## Nb3 Si2 (space group P4/mbm)
TASK results
density of states within about 0.2 eV of the Fermi level: 0.561 states/eV per atom

## Hf3SSe3Te2 (space group P3m1)
DFT-LDA results
density of states within about 0.2 eV of the Fermi level: 0.222 states/eV per atom

## MnGe (space group P213), +2% biaxial strain in the (111) plane, other dimensions held
r²SCAN results
density of states within about 0.2 eV of the Fermi level: 0.579 states/eV per atom
spin polarisation near the Fermi level: -13.04 %
largest spin moment on one atom: 3.045 μB
measured: unstrained MnGe (B20 cubic, P213): ordered moment 1.83 μB (for Mn, 10 K, neutron powder diffraction)

## Ca1 Cu1 Se4 Zn2 (space group I-42m), [110] axis strained by +2.4%, remaining dimensions unchanged
r²SCAN results
remark: doubtful: the average over energy may be far from the value at the Fermi level itself, and can even change the other way
density of states within about 0.2 eV of the Fermi level: 0.981 states/eV per atom